DFT results

r2SCAN+U run on MnZrF6 (space group R-3) finished: calculated band gap = 4.74 eV
DFT (r2SCAN) run on V5S6 (space group P-31c, No. 163) finished: calculated band gap = 0.00 eV
DFT (r2SCAN) run on Ni2CuO4 (space group Fd-3m, No. 227) finished: calculated band gap = 0.00 eV
DFT (r2SCAN) run on KLiTmF5 (space group P21/c) (remark: 4f levels left out) finished: calculated band gap = 8.19 eV
DFT (r2SCAN) run on Ba3CaTa2O9 (space group P-3m1) finished: calculated band gap = 3.86 eV
r2SCAN+rVV10 run on Sb2Te2Se (space group R3m) finished: calculated band gap = 0.46 eV; vs experiment: Sb2Te2Se (R-3m): band gap 0.34 eV (296 K, optical transmission)
DFT (r2SCAN) run on TiGeO4 (space group I-4m2) finished: calculated band gap = 2.83 eV
DFT (r2SCAN) run on Sr4Zr4O11 (space group Pm) finished: calculated band gap = 0.21 eV
DFT (r2SCAN) run on NiSbSe (space group P2_13, No. 198) finished: calculated band gap = 0.00 eV
DFT (r2SCAN) run on SnZrF6 (space group Fm-3m, No. 225) finished: calculated band gap = 4.64 eV
r2SCAN+rVV10 run on LaSeCl (space group Pnma, No. 62) finished: calculated band gap = 1.65 eV
DFT (r2SCAN) run on BaZn2Si2O7 (space group Cmcm) finished: calculated band gap = 4.02 eV
DFT (r2SCAN) run on IrAuSe2 (space group R-3m, No. 166) finished: calculated band gap = 0.86 eV
r2SCAN+U run on Rh4Mn3LaO12 (space group Im-3, No. 204) finished: calculated band gap = 0.83 eV
r2SCAN+U run on ScNiTeO6 (space group P4_2nm, No. 102) finished: calculated band gap = 0.39 eV
DFT (r2SCAN) run on Cu3ScO6 (space group Cmmm) finished: calculated band gap = 0.47 eV